Compound & Space group & System & measured & Functional & Remark & Result \\
\hline
TiO2 & P3221 & +0.8% uniaxial strain along [1-100] & unstrained TiO2 (anatase, I41/amd): hole mass 0.8 m_e (298 K) & DFT-r2SCAN & doubtful & hole effective mass m$_h$* harmonically averaged over directions 1.741 m₀ \\
monoclinic ordered Mg$_{0.2}$Zn$_{0.8}$O & Cm & ε$_{biax}$ = +2% in the (100) plane & - & rigid-ion Morse (force field) & - & volume per atom 11.9 Å³/atom \\
hexagonal BN & P$\bar{6}$m2 & ε$_{biax}$ = +2% in the (0001) plane & unstrained BN (hexagonal, AA' stacking, P63/mmc): highest zone-centre phonon 1366 cm⁻¹ (Raman spectroscopy) & optB88-vdW & without LO-TO splitting & highest Γ-point phonon frequency 1254 cm⁻¹ \\
hexagonal tantalum lead sulfide TaPbS$_2$ & P6$_3$/mmc & - & a = 3.3 Å (hexagonal) & DFT-r2SCAN & - & a-axis length 3.366 angstrom; c-axis length 17.90 angstrom; mass per unit volume 8.553 g/cm^3; ⟨d$_{NN}$⟩ 2.593 angstrom \\
antiperovskite Cr$_3$GaN & - & - & - & DFT (LDA) & - & ν$_{VRH}$ 0.299; aggregate compressional wave velocity V$_P$ 7.805 km/s; v$_t$ (polycrystal) 4.177 km/s; θ$_D$ from the mean sound velocity 633.9 K \\
orthorhombic calcium manganese antimonide Ca$_5$Mn$_2$Sb$_6$ & Pbam & - & - & DFT-PBE & - & a-axis length 12.14 angstrom; unit-cell parameter b 14.13 angstrom; c-axis length 4.458 angstrom \\
trigonal InBN$_2$ & P3m1 & - & - & rev-vdW-DF2 & - & volume per atom 10.0 Å³/atom \\
monoclinic ordered Hf$_{0.5}$Zr$_{0.5}$O$_2$ & Pc & ε$_{biax}$ = +0.75% in the (010) plane & - & HSE06@PBE & - & calculated direct band gap 6.146 eV \\
cubic lead telluride PbTe & Pm$\bar{3}$m & - & - & DFT-r2SCAN & - & density of electronic states g(E) within roughly 0.2 eV on either side of the Fermi level 0.523 states/eV per atom; mean magnitude of the group velocity on the Fermi surface 5.665 10⁵ m/s \\
cubic cadmium selenide CdSe & Fm$\bar{3}$m & - & CdSe (wurtzite, P63mc): zone-centre TO phonon 174 cm⁻¹ (E1, Raman) & PET-OMat-S (machine-learned potential) & without LO-TO splitting & highest Γ-point phonon frequency 79 cm⁻¹ \\
hexagonal zirconium tungsten nitride ZrWN$_2$ & P$\bar{6}$ & - & - & DFT-PBE & - & calculated electronic band gap 0.00 eV \\
rhombohedral ordered LiTa$_{0.5}$Nb$_{0.5}$S$_3$ & R3 & - & - & DFT-PBEsol & - & calculated direct band gap 0.548 eV \\
tetragonal intermetallic FeCu & P4/mmm & - & - & EAM (force field) & doubtful: it relaxed to a cell whose proportions differ from the given one's by over 8% & bulk modulus 124 GPa \\
rhombohedral manganese cadmium tin oxide MnCdSn$_2$O$_6$ & R3 & - & - & DFT-PBEsol & doubtful & density of electronic states g(E) within roughly 0.2 eV on either side of the Fermi level 0.062 states/eV per atom; spin polarization P close to the Fermi level 82.14 % \\
CdZnO2 & Cm & +2% biaxial strain in the (001) plane & - & DFT-PBEsol & - & volume per atom 14.0 Å³/atom \\
rhombohedral yttrium aluminum nitride YAlN$_2$ & R$\bar{3}$m & - & - & PET-OMat-S (machine-learned potential) & - & heat of formation -1.30 eV atom⁻¹ \\